Simulation summary

Task: estimate the HISS+SOC result for PtS [P42/m, no. 84] (+1.5% biaxial strain in the (001) plane, other dimensions held).
Answer: calculated minimum vertical band gap 1.838 eV, E_strain 8.472 meV per atom and average of the two in-plane principal stresses (tension taken as positive) 5.149 GPa
Experimentally, unstrained PtS (P42/mmc) has a band gap of 1.4 eV (powder, diffuse reflectance).

Q: What does MACE-MPA-0+D3(BJ) (machine-learned potential) give for ZnScGaSe2STe [P1, no. 1]?
A: The Voigt–Reuss–Hill shear modulus is 13.69 GPa, the polycrystalline Young's modulus (Hill) is 36.35 GPa, the maximum phonon frequency at Γ (simulation cell) is 335.7 cm⁻¹, the enthalpy of mixing ΔH_mix from the P1 end members ZnScGaSe3Te and ZnScGaS3Te is -1.735 meV per atom, the VRH Poisson's ratio is 0.328 and the longitudinal sound speed in the polycrystalline material is 3.441 km/s.

Q: What does MACE-MPA-0 (machine-learned potential) give for VZnGa2 [P4/mmm, no. 123]?
A: The c44 is 46.53 GPa, the VRH Poisson's ratio is 0.304, the longitudinal sound speed in the polycrystalline material is 4.762 km/s, the vt (polycrystal) is 2.526 km/s and the θD from the mean sound velocity is 345.0 K.

Task: estimate the r²SCAN result for HgI3 [C2, no. 5] (remark: without LO-TO splitting).
Answer: ω_max(Γ) 134 cm⁻¹

Task: estimate the PET-OMat-S (machine-learned potential) result for LaRuCuB2 [I-4m2, no. 119].
Answer: Voigt–Reuss–Hill shear modulus 71.17 GPa, polycrystalline Young's modulus (Hill) 178.8 GPa, c11 231.3 GPa, c12 96.83 GPa, c13 77.15 GPa and c33 159.4 GPa

Q: What does GGA-PBEsol give for Cs3Au2I [Immm, no. 71] (-3% uniaxial strain along [001])?
A: The calculated minimum vertical band gap is 2.671 eV.

Q: What does GGA-PBEsol give for Co2FeZn [P4/mmm, no. 123]?
A: The formation energy is 0.0 eV atom⁻¹.

Task: estimate the GGA-PBEsol result for L1₂-ordered Pd3Ag.
Answer: lowest zone-centre optic mode frequency (negative when imaginary) 146.6 cm⁻¹

Q: What does GGA-PBEsol give for FeTaO4 [F222, no. 22]?
A: The largest atomic spin magnetic moment is 3.622 μ_B.
When FeTaO4 (P42/mnm) is measured, the ordered moment is 2.96 μB (for Fe, 77 K).

Task: estimate the PET-MAD-S 1.6 (machine-learned potential) result for ordered Sn0.2Ge0.4Si0.4 [Imm2, no. 44].
Answer: θD from the mean sound velocity 335.9 K

Q: What does GGA-PBEsol give for BeCdHgS3 [P3m1]?
A: The lowest zone-centre optic mode frequency (negative when imaginary) is 28.06 cm⁻¹.

Task: estimate the DFT-LDA result for Bi2SnTe [I-42d, no. 122] (remark: doubtful: it includes the strain energy of another functional's geometry).
Answer: formation energy 0.3 eV atom⁻¹

Q: What does GGA-PBEsol give for Ti2WNi [P4/mmm, no. 123]?
A: The formation energy is -0.2 eV atom⁻¹.

Q: What does r²SCAN give for Pb5S2Se2Te [R3m, no. 160]?
A: The formation energy is -0.6 eV atom⁻¹.

Q: What does r²SCAN give for Sc2GeSe4 [Fd-3m, no. 227] (remark: without LO-TO splitting)?
A: The ω_max(Γ) is 281 cm⁻¹.

Q: What does PBEsol+DMFT give for RuP [Cmcm, no. 63]?
A: The maximum long-time d-shell magnetic moment in the paramagnetic phase is 0.096 μ_B, the largest instantaneous d-shell moment m_inst is 1.460 μ_B and the quasiparticle mass renormalisation is 1.111.

Task: estimate the SevenNet-l3i5 (machine-learned potential) result for 2H-YCuO2 [P63/mmc].
Answer: V/N 16 Å³ per atom

Task: estimate the mBEEF result for ordered Hf0.5Ti0.5Mn2 [F-43m, no. 216] (remark: doubtful).
Answer: formation energy 0.0 eV atom⁻¹

Q: What does r²SCAN give for ScNi2Si2 [I4/mmm, no. 139]?
A: The density of states N(E) averaged over approximately EF ± 0.2 eV is 0.648 states/eV per atom.

Task: estimate the GGA-PBEsol result for ZrZnAl2 [P4/mmm].
Answer: formation energy -0.5 eV atom⁻¹

Q: What does r2SCAN-L give for ZrTiNi [P4/nmm, no. 129]?
A: The calculated VBM–CBM gap is 0.0 eV.

Task: estimate the PET-OMat-S (machine-learned potential) result for Zr3NbTi4Ge4 [Amm2].
Answer: vt (polycrystal) 3.157 km/s and θD from the mean sound velocity 401.7 K

Task: estimate the r2SCAN+D4 result for Rb2Cs2ThO4 [C2/m, no. 12] (remark: doubtful).
Answer: directionally averaged hole effective mass (harmonic mean) 2.245 m0

Q: What does PET-OMAD-S (machine-learned potential) give for PbGe3Si8 [P3m1, no. 156]?
A: The Voigt–Reuss–Hill shear modulus is 38.78 GPa, the polycrystalline Young's modulus (Hill) is 98.88 GPa, the c11 is 130.1 GPa, the c12 is 45.80 GPa, the c13 is 40.87 GPa and the c33 is 143.9 GPa.